Simulation summary

At the PBEsol level, tetragonal Ba8 H2 O1 Sb4 (space group I4/mmm) (-2.4% biaxial strain in the (001) plane) shows a strain normal to the (001) plane of 1.215 %.

At the PBEsol level, orthorhombic Ga2 Se1 Te3 Tl2 (space group Fmm2) shows a density of 7.342 g/cm³, a mean distance to the nearest neighbour of 2.746 Å, a lattice constant a of 6.668 Å, a lattice constant b of 11.63 Å, a lattice constant c of 11.78 Å and a mean distance from the Tl site to its 10 nearest neighbours of 3.463 Å.

According to HSE06@PBE, tetragonal Mg1 O2 Sn1 (space group P4mm) has a computed band gap of 2.23 eV.

At the PET-OMat-S (machine-learned potential) level, monoclinic Nb3 P4 Ta1 (space group C2/m) shows a shear modulus (Hill average) of 56.99 GPa, a Young's modulus (Hill average) of 153.4 GPa, a Poisson's ratio (Hill average) of 0.346, a longitudinal speed of sound in a polycrystal of 5.743 km/s, a transverse speed of sound in a polycrystal of 2.789 km/s and an elastic Debye temperature of 366.3 K.

When InP (P63mc) is measured, the band gap is 1.42 eV (nanostructure, 300 K, photoluminescence). According to GW (G0W0@PBE), wurtzite indium(III) phosphide (space group P6_3mc) has a computed smallest direct gap of 0.964 eV.

At the rSCAN level, HfSn2GeO8 (space group Cm) (remark: doubtful: it includes the strain energy of another functional's geometry) shows an energy of formation of -2.29 eV per atom.

In experiments on CaSi2 (P-3m1), the volume is 22.25 Å³/atom (diffraction). According to LAK, cubic calcium disilicide (space group Fm-3m) has a volume of 24.7 Å³ per atom.

At the PBEsol level, a two-dimensional crystal of Bi2 S1 Te2 (+1% biaxial strain in its plane) shows an electron affinity of 4.59 eV.

At the r²SCAN level, WSiC2 (space group P63mc) shows a lattice constant a of 3.098 Å, a lattice constant c of 11.22 Å, a density of 8.404 g/cm³ and a mean distance to the nearest neighbour of 1.935 Å.

According to PBE, chalcopyrite cadmium silicon arsenide (space group I-42d) has a mean electron mass of 0.04 electron masses.

At the GW (G0W0@PBE) level, Cd2HgF6 (space group P-3m1) (+3% biaxial strain in the (0001) plane) shows a computed smallest direct gap of 4.108 eV.

According to PBEsol, orthorhombic Ba1 Ca1 Hf1 O6 Zr1 (space group Pmmm) has a density of 6.399 g/cm³, a mean distance to the nearest neighbour of 2.233 Å, a lattice constant a of 4.127 Å, a lattice constant b of 5.843 Å, a lattice constant c of 5.845 Å and a mean distance from the Ca site to its 12 nearest neighbours of 2.904 Å.